Computed values

crystal & symmetry & case & functional & remark & volume [Å³/atom] & measured \\
\hline
HfSHCl & R3m & - & r²SCAN+D3(BJ) & - & 16.6 & - \\
In2Se5 & Cc, monoclinic & - & r²SCAN+D3(BJ) & - & 27.8 & - \\
C2H12B2N2 & P21/c, monoclinic & at 4 GPa & r²SCAN+D3(BJ) & - & 6.1 & C2H12B2N2 (P21/c) at ambient pressure: volume = 7.55 Å³/atom (100 K, diffraction) \\
Cr3S4 & R-3, rhombohedral & at 8 GPa & r2SCAN meta-GGA & - & 14.8 & Cr3S4 (C2/m) at ambient pressure: volume = 15.71 Å³/atom (diffraction) \\
potassium hexafluoroaluminate & Fm-3m, cubic & +1% equibiaxial strain in (001) & r2SCAN meta-GGA & - & 15.8 & - \\
TiBrI2 & Ama2, orthorhombic & - & r²SCAN+D3(BJ) & - & 34.3 & - \\
Ag4TiGeSe2Te4 & Cm, monoclinic & - & PET-MAD-S 1.6 (machine-learned potential) & - & 29.4 & - \\
C40H60N2O6 & P-1, triclinic & at 1 GPa & PET-OMAD-S+D3(BJ) (machine-learned potential) & - & 7.2 & C40H60N2O6 (P-1) at ambient pressure: volume = 8.25 Å³/atom (120 K, diffraction) \\
zirconium germanate & I-4m2, tetragonal & - & rigid-ion Morse (force field) & doubtful: it relaxed to a cell whose proportions differ from the given one's by over 8% & 12.3 & ZrGeO4 (I41/a): volume = 10.41 Å³/atom (diffraction) \\
ScRh2Ga4 & R-3m, rhombohedral & - & r²SCAN+rVV10 & - & 15.7 & - \\
ScHf3C2O2 & P3m1, trigonal & - & DFT (PBEsol) & - & 12.0 & - \\
Ta2W3C2N3 & Amm2 & -4.5% biaxial strain in the (010) plane & r2SCAN meta-GGA & - & 9.9 & - \\
NbMo7 & P4/mmm, tetragonal & - & MS0 & - & 15.8 & - \\
C4H6N2Te2Pb & Pmmn, orthorhombic & at 1 GPa & r²SCAN+D3(BJ) & - & 15.5 & - \\
ordered Lu2Sn0.5Si0.5S & I-4m2, tetragonal & - & HSE06 hybrid DFT & - & 23.2 & - \\
Zn3SiO2F6 & P-3m1, trigonal & - & SevenNet-l3i5+D3(BJ) (machine-learned potential) & - & 13.0 & - \\
V5S2 & I4/mmm & - & r²SCAN+D3(BJ) & - & 13.7 & - \\
ZnV2Se4 & C2/m, monoclinic & - & r2SCAN meta-GGA & - & 18.6 & - \\
Ag2SiSeTe2 & Cmc21 & +1.6% biaxial strain in the (100) plane & r2SCAN meta-GGA & - & 28.7 & - \\
Ti4Ir3 & R-3, rhombohedral & - & DFT (PBEsol) & - & 14.6 & - \\
VAu3 & Pm-3m, cubic & - & OFR2 & - & 16.7 & - \\
In4Al3Sb2As5 & R3m, rhombohedral & - & r2SCAN meta-GGA & - & 27.9 & - \\
ordered W0.5Mo0.5AsBr & P3m1, trigonal & -2% equibiaxial strain in (0001) & r²SCAN+D3(BJ) & - & 19.9 & - \\
MgNbCo2 & Fm-3m, cubic & - & MS1 & - & 13.7 & - \\
SrRuO3 & Imma & -2% biaxial strain in the (010) plane & r2SCAN meta-GGA & - & 11.9 & unstrained SrRuO3 (Pnma): volume = 12.08 Å³/atom (diffraction) \\
YbScRh2Te2 & P-4m2, tetragonal & -1% equibiaxial strain in (001) & PET-OMat-S (machine-learned potential) & - & 21.5 & - \\
PtCo2Cu2Al5 & C2/m, monoclinic & - & r2SCAN meta-GGA & - & 13.5 & - \\
B3 magnesium selenide & - & +1.5% equibiaxial strain in (001) & HSE06 hybrid DFT & - & 26.5 & - \\
Ba2BiBr & R-3m & - & SCAN+rVV10 & - & 42.2 & - \\
BeCN2 & I-42d & - & r2SCAN meta-GGA & - & 9.4 & - \\
ZrPt6Cu & P4/mmm, tetragonal & at 4 GPa & EAM (force field) & - & 15.2 & - \\
TaNb2Mo3 & I4/mmm & I4/mmm order with 56% unlike pairs & PET-OMat-S (machine-learned potential) & - & 16.9 & - \\